Calculated properties

At the DFT-PBE level, a freestanding sheet of GaI₃ (remark: without LO-TO splitting) shows an ω_max(Γ) of 202 cm⁻¹.
In the lab, unstrained ZnS (F-43m) shows a highest zone-centre phonon of 277.5 cm⁻¹ (16 K, Raman scattering). At the Stillinger-Weber (force field) level, cubic ZnS (-1.2% (001) biaxial strain) (remark: without LO-TO splitting) shows an ω_max(Γ) of 478 cm⁻¹.
At the SevenNet-l3i5+D3(BJ) (machine-learned potential) level, PbSnO₂ (space group P4mm) (uniaxially strained by +2% along [001]) (remark: without LO-TO splitting) shows an ω_max(Γ) of 426 cm⁻¹.
According to optB86b-vdW, LiPtCd2 (space group Fm-3m) (remark: without LO-TO splitting) has an ω_max(Γ) of 309 cm⁻¹.
At the PET-OMAD-S (machine-learned potential) level, MoWSe₆ (space group P4mm) (remark: doubtful: it relaxed to a cell whose proportions differ from the given one's by over 8%; without LO-TO splitting) shows an ω_max(Γ) of 359 cm⁻¹.
According to optB86b-vdW, CdI2-type HfSe₂ (remark: without LO-TO splitting) has an ω_max(Γ) of 216 cm⁻¹.
According to Stillinger-Weber (force field), Hg2Zn2TeSe3 (space group Fmm2) (remark: without LO-TO splitting) has an ω_max(Γ) of 304 cm⁻¹.
According to PET-OMat-S (machine-learned potential), ZrWN₂ (space group P3̄m1) (remark: without LO-TO splitting) has an ω_max(Γ) of 761 cm⁻¹.
According to PET-OMat-S (machine-learned potential), Cu2CdPbTe4 (space group I-42m) (remark: without LO-TO splitting) has an ω_max(Γ) of 161 cm⁻¹.
According to MACE-MPA-0 (machine-learned potential), Sc8InGaN10 (space group P-1) (remark: without LO-TO splitting) has an ω_max(Γ) of 616 cm⁻¹.
At the rev-vdW-DF2 level, SSeI₄ (space group Cmmm) (P = 1 GPa) (remark: without LO-TO splitting) shows an ω_max(Γ) of 269 cm⁻¹.
At the DFT-PBEsol level, SnSi₃C₄ (space group Amm2) (uniaxially strained by -0.8% along [100]) (remark: without LO-TO splitting) shows an ω_max(Γ) of 835 cm⁻¹.
As measured, ZnO (P63mc) has a highest zone-centre phonon of 552 cm⁻¹ (the silent B1 mode, at 10 K, by inelastic neutron scattering, on a single crystal). According to DFT-PBEsol, wurtzite ZnO (space group P63mc) (remark: without LO-TO splitting) has an ω_max(Γ) of 530 cm⁻¹.
At the PET-MAD-S 1.6 (machine-learned potential) level, InGaAl₈P₁₀ (space group Cm) (remark: without LO-TO splitting) shows an ω_max(Γ) of 463 cm⁻¹.
At the DFT-PBEsol level, AgCu₂Sb (space group F4̄3m) (P = 2 GPa) (remark: without LO-TO splitting) shows an ω_max(Γ) of 137 cm⁻¹.
According to MACE-MPA-0+D3(BJ) (machine-learned potential), Na₂NbNO₆ (space group R32) (remark: without LO-TO splitting) has an ω_max(Γ) of 1257 cm⁻¹.